First-principles data

[GGA-PBEsol] BaPbSn4 (space group P6/mmm): atomic volume = 29.6 Å³ per atom
[r²SCAN] YbCl2 (space group Pnnm): atomic volume = 27.9 Å³ per atom [measured: YbCl2 (Pbca): volume 25.61 Å³/atom (diffraction)]
[r²SCAN] copper(I) hydride (space group P63mc): atomic volume = 7.9 Å³ per atom [measured: volume 8.36 Å³/atom (diffraction)]
[r²SCAN+rVV10] Tl4OCl2 (space group I-42m): atomic volume = 29.7 Å³ per atom
[r²SCAN] LiNb2B2 (space group P4/mbm): atomic volume = 11.5 Å³ per atom
[r²SCAN] Sc3BeC4 (space group Immm): atomic volume = 11.0 Å³ per atom
[rev-vdW-DF2] Ba2SbTe2F3 (space group Aem2): atomic volume = 26.8 Å³ per atom
[r²SCAN] NaLi2Cu2P2 (space group P63mc): atomic volume = 15.8 Å³ per atom
[r²SCAN+rVV10] calcium bromide iodide (space group P21/c): atomic volume = 32.3 Å³ per atom
[r²SCAN] LiRa5Au (space group P-6m2): atomic volume = 56.5 Å³ per atom
[r²SCAN] TbRh2P2 (space group P4/nmm): atomic volume = 15.9 Å³ per atom
[HSE] Sc(CN2)F (space group C2/m): atomic volume = 14.7 Å³ per atom
[r²SCAN+rVV10] Rb2Au3Bi (space group R3m): atomic volume = 32.0 Å³ per atom
[r²SCAN] SrZn2Ge2O7 (space group Pmn21): atomic volume = 14.1 Å³ per atom
[r²SCAN] SrGeH (space group Cmcm): atomic volume = 20.6 Å³ per atom
[r²SCAN] Cr2SeS2 (space group P-1): atomic volume = 18.2 Å³ per atom